Simulation summary

D03 copper(I) antimonide by r2SCAN → spin polarisation of the current, negative for the minority spin 0.00 %, lowest plasma frequency of any direction 4.79 eV, highest plasma frequency of any direction 4.79 eV, resistivity times mean free path 16.7 10⁻¹⁶ Ω m², resistivity times mean free path, along the best axis 16.7 10⁻¹⁶ Ω m², resistivity times mean free path, along the worst axis 16.7 10⁻¹⁶ Ω m²
Cd3ZnSe4 in P-43m by Meep, on r2SCAN+rVV10 with the gap of HSE06 → efficiency of a flat lens's zone at 532 nm 28.8 %
K2Cu9CdV6O26 in Pm by r2SCAN+U → calculated least direct gap 1.68 eV
Ta5Ga3(1 0 1) surface in I4/mcm by r2SCAN → work function 4.26 eV
InGeS3 in P-31m by HSE06 → calculated band gap 2.35 eV
barium cobalt arsenate in P-3 by HSE06, on the structure from r2SCAN+U → electronic permittivity in HSE06 2.76
Ca2GeS4 in Pnma by TASK → calculated excess of the least direct gap over the band gap in TASK 0.00 eV
CuAlSeS in I212121 by r2SCAN with independent particles and HSE06's gap, at 589 nm → birefringence at 589 nm, if that lies below the direct gap 0.005, refractive index at 589 nm, if that lies below the direct gap 2.59
Ti3Mn2In in P4/mmm by r2SCAN → width of the hyperbolic range of photon energy 0.05 eV, chroma C* 2, lightness L* 82, redness a* -1, yellowness b* -1, least plasma energy over polarisations 1.28 eV
Sr3Ru2O9 in P-1 by r2SCAN (remark: the magnetic order is undecided) → largest atomic moment 0.86 μB, magnetisation 0.00 T
lithium metagermanate in C2/c by r2SCAN → net magnetic moment 0.00 μB/atom
Tm5Pt2Te2 in Cmcm, temperature: 300 by Boltzmann equation in r2SCAN → mean width of the phonons, as a share of their frequency, in r2SCAN at 300 K 1.9 %, share of the lattice thermal conductivity that is tunnelling between modes at 300 K by the Boltzmann equation in r2SCAN 12.24 %
Ti3WC4 in I4/mmm by Ziman's formula (on r2SCAN's electron-phonon coupling, with PBEsol's spin-orbit correction) → rise of the phonon-limited resistivity with temperature at 300 K in r2SCAN, with any correction for spin-orbit coupling 0.425 % per K
CuCdAlS3 in Cm by AMSET without the carriers' screening of phonons (r2SCAN's bands fitted to HSE06's, with spin-orbit coupling) → mobility of holes at 600 K by AMSET 8 cm²/(V s), peak power factor with holes at 600 K by AMSET 7.7 μW/(cm K²), Seebeck coefficient with 10¹⁹ holes per cm³ at 600 K by AMSET 460 μV/K, peak figure of merit with holes at 600 K for an assumed lattice 0.38, mobility of holes at 600 K by AMSET along the second-best axis 3 cm²/(V s), rate at which polar phonons scatter holes in the pure crystal at 600 K 203.8 per ps
antifluorite dimagnesium silicide by r2SCANh → electronic permittivity 12.11, lowest optical vibration at Γ 266 cm⁻¹, highest vibration at Γ, with the longitudinal shift 358 cm⁻¹; vs lab value: electronic permittivity 13.3 (300 K, quoted from Madelung's handbook)
RhSbSe in P213 by r2SCAN+rVV10 → density 8.46 g/cm³, energy above competing phases -133 meV/atom, cohesive energy 4.42 eV/atom; vs lab value: density 8.56 g/cm³ (pyrite type, 298 K, ordered, X-ray density)